Simulation summary

## Na2CrO4 (space group R-3), -1% biaxial strain in the (0001) plane
PBEsol results
min. optical phonon freq. at Γ (imag. as negative): 46.85 cm⁻¹
mean high-frequency relative permittivity: 2.669
zero-frequency electronic refractive index (directional average): 1.634
optical birefringence (extraordinary minus ordinary): 0.004
expt.: unstrained Na2CrO4 (Cmcm): refractive index = 1.788 (powder, at 589 nm, greatest principal value, grain immersion in white light)

## InAlPAs (space group Pmm2, orthorhombic), +3% strain along the [001] axis, no transverse cell relaxation
PBEsol results
mean nearest-neighbour distance: 2.476 Å
shortest In–neighbor distance in the first coordination shell: 2.570 Å
maximum first-shell bond length around indium: 2.627 Å